Simulation summary

## ordered ZnS0.6Te0.4 (C2, monoclinic), [010] axis strained uniaxially by +1.5%
HSE06 results
remark: without LO-TO splitting
highest zone-center phonon: 304 cm⁻¹

## InAlO3 (Pm-3m, cubic)
SevenNet-l3i5 (machine-learned potential) results
remark: without LO-TO splitting
highest zone-center phonon: 813 cm⁻¹

## GaAlB3N5 (R3m, rhombohedral), +1.5% biaxial strain parallel to (0001), zero out-of-plane strain
PBEsol results
remark: without LO-TO splitting
highest zone-center phonon: 1201 cm⁻¹

## MgAgZn2 (I4/mmm, tetragonal)
BEEF-vdW results
remark: without LO-TO splitting
highest zone-center phonon: 224 cm⁻¹

## GaBrI2 (P-1, triclinic)
rVV10 results
remark: without LO-TO splitting
highest zone-center phonon: 271 cm⁻¹

## ordered CdS0.75Se0.25 (Amm2, orthorhombic)
r2SCAN results
remark: without LO-TO splitting
highest zone-center phonon: 288 cm⁻¹

## CrTiSi3C5 (P3m1, trigonal), biaxial ε∥ = +0.5%, (0001) plane
CHGNet 0.3.0 (machine-learned potential) results
remark: without LO-TO splitting
highest zone-center phonon: 785 cm⁻¹

## ordered Mg0.25Zn0.75Se (Pm, monoclinic), in the MgZn3S4 lattice
r2SCAN results
remark: without LO-TO splitting
highest zone-center phonon: 376 cm⁻¹

## Mg4RhCu (I422, tetragonal), under +6.75% shear between [110] and [001]
PET-OMat-S (machine-learned potential) results
remark: without LO-TO splitting
highest zone-center phonon: 296 cm⁻¹

## ThSi2-type YSi2 (I41/amd)
PET-OMat-S (machine-learned potential) results
remark: without LO-TO splitting
highest zone-center phonon: 392 cm⁻¹

## B3PAsSb (P3m1, trigonal)
r2SCAN results
remark: without LO-TO splitting
highest zone-center phonon: 760 cm⁻¹

## MoSi2-type Au2Al
optB88-vdW results
remark: without LO-TO splitting
highest zone-center phonon: 172 cm⁻¹

## Mg5HgO6 (C2/m)
HSE06 results
remark: without LO-TO splitting
highest zone-center phonon: 593 cm⁻¹

## NiAl (P63/mmc, hexagonal)
LDA results
remark: without LO-TO splitting
highest zone-center phonon: 327 cm⁻¹

## CsVCl6 (C2/m, monoclinic)
PET-OMat-S (machine-learned potential) results
remark: without LO-TO splitting
highest zone-center phonon: 335 cm⁻¹

## CsGeSbBr6 (P312, trigonal)
PBEsol results
remark: without LO-TO splitting
highest zone-center phonon: 192 cm⁻¹

## D019 Ni3Sn
LDA results
remark: without LO-TO splitting
highest zone-center phonon: 282 cm⁻¹

## Cu2Ga3 (P-3m1, trigonal), [0001] axis strained uniaxially by +1.5%
r2SCAN results
remark: without LO-TO splitting
highest zone-center phonon: 215 cm⁻¹

## TiF (R-3m, rhombohedral)
HSE06+D3(BJ) results
remark: without LO-TO splitting
highest zone-center phonon: 570 cm⁻¹

## TiV3 (P4/nmm)
PBEsol results
remark: without LO-TO splitting
highest zone-center phonon: 265 cm⁻¹

## La2Zn2PSbO2 (P4mm, tetragonal), [100] axis strained uniaxially by +3%
GAM results
remark: without LO-TO splitting
highest zone-center phonon: 376 cm⁻¹

## CdO (Pm-3n)
PBEsol results
remark: without LO-TO splitting
highest zone-center phonon: 544 cm⁻¹
measured: CdO (rocksalt, Fm-3m): highest zone-centre phonon = 262 cm⁻¹ (infrared measurements)

## Nb2WSi6 (C222)
PET-MAD-S 1.6 (machine-learned potential) results
remark: without LO-TO splitting
highest zone-center phonon: 411 cm⁻¹

## Ga2AlBP4 (R3m), -2.25% biaxial strain in the (11-20) plane, other dimensions held
PBEsol results
remark: without LO-TO splitting
highest zone-center phonon: 750 cm⁻¹